Mo8Ga15SbO48 (space group Fmm2, orthorhombic) / r2SCANh / E_form -2.0 eV atom⁻¹
BeLiBO3 (space group P21/c, monoclinic) / r2SCAN+rVV10 / E_form -2.7 eV atom⁻¹
chromium oxide Cr8O21 (space group P-1, triclinic) / r2SCAN+U / E_form -1.7 eV atom⁻¹ [measured: formation enthalpy -4677.7 kJ/mol (298 K)]
Cu2GeSeS2 (space group Cc, monoclinic) / r2SCAN+rVV10 / E_form -0.4 eV atom⁻¹
barium manganese titanium oxide Ba2MnTiO6 (space group R-3m, rhombohedral) / r2SCAN+U / E_form -3.0 eV atom⁻¹
scandium indium oxide Sc4In2O9 (space group P-3c1, trigonal) / HSE06 / E_form -3.0 eV atom⁻¹
Ga4AsP3 (space group P-43m) / HSE06 / E_form -0.5 eV atom⁻¹
rubidium thallium oxide Rb3TlO3 (space group P21/c, monoclinic) / r²SCAN / E_form -1.2 eV atom⁻¹
OsBi24As7S48 (space group P1, triclinic) / r2SCAN+rVV10 / E_form -0.3 eV atom⁻¹
intermetallic MnFe3Al4 (space group P4/mmm, tetragonal) / r²SCAN / E_form -0.3 eV atom⁻¹
sodium silver chloride Na4AgCl5 (space group I4/m, tetragonal) / r2SCAN+rVV10 / E_form -1.8 eV atom⁻¹
Bi2O2Se (space group I4/mmm, tetragonal) / optB86b-vdW / E_form -1.1 eV atom⁻¹ [measured: formation enthalpy -437.7 kJ/mol (298 K, temperature dependence of measured decomposition pressure)]
FeV15Si8O56 (space group R3) / r²SCAN / E_form -2.5 eV atom⁻¹
ilmenite SnTiO3 / r2SCAN+rVV10 / E_form -2.6 eV atom⁻¹
barium bismuth oxide Ba4Bi2O (space group I4/mmm, tetragonal) / r²SCAN / E_form -1.7 eV atom⁻¹
scandium aluminum nitride Sc4Al2N (space group Cmmm, orthorhombic) / r2SCAN+rVV10 / E_form -0.9 eV atom⁻¹